Calculated properties

crystal, symmetry, case, experimental value, method, remark, cell volume per atom [A^3/atom]
rock-salt ScBi, Fm-3m, -, -, GGA-PBEsol, -, 26.4
TaNb2C3, Immm, biaxially strained by +1.5% in the (001) plane, -, SevenNet-0 (machine-learned potential), -, 11.6
rhombohedral bismuth ferrite, R3c, under uniaxial strain of -0.8% in the [0001] direction, "unstrained BiFeO3 (R3c): volume = 12.40 Å³/atom (10 K, diffraction)", GGA-PBE, not the ground state, 12.3
ZrTiSi2, Pmc21, -, -, CHGNet 0.3.0 (machine-learned potential), -, 16.5
LaCu2Si2, I4/mmm, +4.5% uniaxial strain along [110], -, r²SCAN, -, 17.4
Ru3Pt, Pmm2, -, -, vdW-DF2, -, 15.5
Mn2Ga2O5, Ima2, -, -, PBE+U, -, 11.4
SnSi7, P-4m2, -, -, GGA-PBEsol, -, 21.6
Ni3Cu3Sn2, R3m, at a pressure of 10 GPa, -, GGA-PBEsol, -, 12.4
BaMgBi2Sb2, Cm, -, -, PET-OMAD-S (machine-learned potential), -, 31.6
MgLu2S4 thiospinel, -, biaxially strained by +3.6% in the (001) plane, unstrained MgLu2S4 (Fd-3m): volume = 23.44 Å³/atom (diffraction), GGA-PBEsol, -, 23.3
TaNbW2Se8, Pmm2, -1.2% biaxial strain in the (010) plane, -, GFN1-xTB (tight binding), -, 18.1
TiTa2NbC4, Cm, -1.5% biaxial strain in the (010) plane, -, GGA-PBE, -, 10.8
TiMoN2, Cc, biaxially strained by +1.5% in the (100) plane, -, GGA-PBEsol, -, 9.8
Ba4Ti2PtO10, Cmce, under uniaxial strain of +3% in the [010] direction, unstrained Ba4Ti2PtO10 (Cmce): volume = 14.81 Å³/atom (diffraction), PET-MAD-S 1.6 (machine-learned potential), -, 15.2
ZnSnO2, P4mm, -, -, PBE+D3(BJ), -, 16.8
Al3B5C, Amm2, -, -, GGA-PBE, -, 8.7
ScCoSi, Pnma, -, -, GGA-PBEsol, -, 14.2
PdSe2, Pa-3, -, PdSe2 (Pbca): volume = 21.20 Å³/atom (diffraction), DFT-LDA, -, 19.2
MgHgSe2, R3m, biaxially strained by +1.6% in the (0001) plane, -, vdW-DF-C09, -, 28.3
SnSi5C6, Cm, +1.2% biaxial strain in the (001) plane, -, GFN1-xTB (tight binding), -, 11.7
In4Sb3P, P-43m, -, -, MACE-MPA-0 (machine-learned potential), -, 33.5
chalcopyrite copper indium diselenide, I-42d, biaxially strained by +1% in the (110) plane, "unstrained CuInSe2 (I-42d): volume = 24.30 Å³/atom (293 K, diffraction)", PET-OMAD-S (machine-learned potential), -, 24.3
HfSnSe4, R-3m, -, -, GGA-PBEsol, -, 23.9
Sr2TiSnO6, I4/m, at a pressure of 4 GPa, -, SevenNet-0 (machine-learned potential), -, 12.7
Cu2AuAl, Fm-3m, at 7.5 GPa, -, GGA-PBE, -, 13.5
BaPb2Zr3O9, Amm2, -, -, GGA-PBE, -, 15.2
TaMo3S8, P-6m2, -, -, PBE+D3(BJ), -, 17.7
K5AuCSe, R3m, -, -, PBE+D3(BJ), -, 36.9
Ni3Hg2Ga, P4/mmm, under uniaxial strain of -0.75% in the [110] direction, -, GGA-PBE, -, 14.7
Sc2TaNbO8, I-4, -1% biaxial strain in the (001) plane, -, GGA-PBEsol, -, 10.6
C15 NaPt2, Fd-3m, -, volume = 17.45 Å³/atom (diffraction), vdW-DF-cx, -, 17.7